DFT results

crystal	space group	system	method	remark	result	experiment
Mg₃Cd₃TeS₃Se₂	Cm, No. 8	-	GGA-PBEsol	-	calculated minimum direct band gap 1.152 eV	-
Zn₄S₂SeTe	Pm, No. 6	-1.6% biaxial strain parallel to (001)	HSE	-	calculated minimum direct band gap 1.612 eV; directional harmonic mean hole mass ⟨1/mh*⟩⁻¹ 0.336 m_e; strain energy per atom 4.306 meV atom⁻¹; mean in-plane stress (negative in compression) -1.904 GPa	-
SO₃	P2₁/c, No. 14	uniaxial strain ∥ [001]: +2%, transverse dimensions constant	HSE06+D3(BJ)	-	calculated minimum direct band gap 7.619 eV	-
ZnHgO₂	R3̄m, No. 166	-1.6% biaxial strain parallel to (101̄0)	DD-r2SCANH	doubtful: a label or description may not fit the structure that was computed	calculated minimum direct band gap 2.957 eV	-
TiTlLiF₆	P312, No. 149	-1.5% biaxial strain parallel to (0001)	DD-r2SCANH	-	calculated minimum direct band gap 7.388 eV	-
LuY₃La₂O₉	P3m1, No. 156	-2.4% uniaxial deformation along [0001]	HSE06@PBE	-	calculated minimum direct band gap 5.666 eV	-
ScNa₃Cl₆	R3, No. 146	-	HSE	-	calculated minimum direct band gap 5.815 eV	-
Sn₂S₃Se	P1̄, No. 2	-3.6% biaxial strain in (001), no Poisson relaxation	HSE06+D3(BJ)	-	calculated minimum direct band gap 1.310 eV	-
C₆H₈Cl₂N₂Pd	P2/c, No. 13	+2% biaxial strain in (010), no Poisson relaxation	HSE	-	calculated minimum direct band gap 3.042 eV	-
Ba2Ge2AsP3	C2	+1.6% uniaxial strain along [001]	HSE	-	calculated minimum direct band gap 1.369 eV; strain energy per atom 1.620 meV atom⁻¹; stress along the uniaxial loading direction (positive for tension) 1.247 GPa	-
K₂S₃	Cmc2₁, No. 36	-	GW (G0W0@r2SCAN)	-	calculated minimum direct band gap 3.287 eV	-
C2H8FN4O4P	Cc	-	HSE06+D3	-	calculated minimum direct band gap 6.695 eV	-
PtSnTiSe₆	R3, No. 146	at the lattice parameters of TiSnPtS₆	HSE06+D3(BJ)	-	calculated minimum direct band gap 1.072 eV	-
AlCs₂H₄F	P4/mmm, No. 123	-	vdW-DF	-	calculated minimum direct band gap 2.404 eV	-
GaAuCl₄	P1̄, No. 2	-	HSEsol	-	calculated minimum direct band gap 3.953 eV	-
TaScO₄	Cmmm, No. 65	+1% uniaxial deformation along [010]	rSCAN	-	calculated minimum direct band gap 3.072 eV	-
HgAg₂SiSTe₃	Cm, No. 8	-	TASK	-	calculated minimum direct band gap 1.030 eV	-
H₅NCl₂	Imm2, No. 44	-	LDA	-	calculated minimum direct band gap 5.494 eV	-
SnBa₃O₅	P4̄3m, No. 215	-	evGW0@r2SCAN	-	calculated minimum direct band gap 2.922 eV	-
GaB3N2P2	-	sheet	LAK	-	calculated minimum direct band gap 2.464 eV	-
YGeTaO₆	P312, No. 149	-3% biaxial strain parallel to (0001)	N12	-	calculated minimum direct band gap 4.066 eV	-
Ag4TiGeSe2Te4	Cm	on the lattice of Ag4SiGeSe2Te4	HSE	-	calculated minimum direct band gap 1.026 eV	-
WO₂F₂	Cmcm, No. 63	-	r2SCANh	-	calculated minimum direct band gap 5.040 eV	-
Zn₂MgO₃	P3̄m1, No. 164	+0.8% biaxial strain parallel to (0001)	HLE16	-	calculated minimum direct band gap 3.063 eV	Zn2MgO3 (alloy, P63mc): band gap 3.99 eV (film, optical transmission)
AgGaSe2	Ibam	-	HSE06+D3	-	calculated minimum direct band gap 2.407 eV; directional harmonic mean hole mass ⟨1/mh*⟩⁻¹ 0.794 m_e	AgGaSe2 (chalcopyrite, I-42d): band gap 1.83 eV (300 K)
ScMgNO	Pbcm, No. 57	P = 4.5 GPa	HSE	-	calculated minimum direct band gap 2.757 eV	-
GeSi₅	R32, No. 155	-	HSE	-	calculated minimum direct band gap 1.521 eV	-
Al₅InAs₅Sb	Cm, No. 8	at the lattice parameters of InAl₅P₅Sb	evGW0@r2SCAN	-	calculated minimum direct band gap 1.801 eV	-
Al₄GaP₂As₃	I4̄m2, No. 119	-	HSE	-	calculated minimum direct band gap 2.304 eV; polycrystalline shear modulus in the Voigt-Reuss-Hill approximation 48.26 GPa; E_Hill 120.4 GPa; elastic modulus C11 151.5 GPa; elastic modulus C12 27.06 GPa; elastic modulus C13 57.75 GPa	-
Bi₂CdS₄	R3̄m, No. 166	-0.75% uniaxial deformation along [11̄00]	rev-vdW-DF2	-	calculated minimum direct band gap 0.761 eV	-
SnTiMg₄O₈	P1̄, No. 2	-	HSE	-	calculated minimum direct band gap 4.309 eV	-
CdZnMg₄S₆	C2, No. 5	-	TPSS	-	calculated minimum direct band gap 1.651 eV	-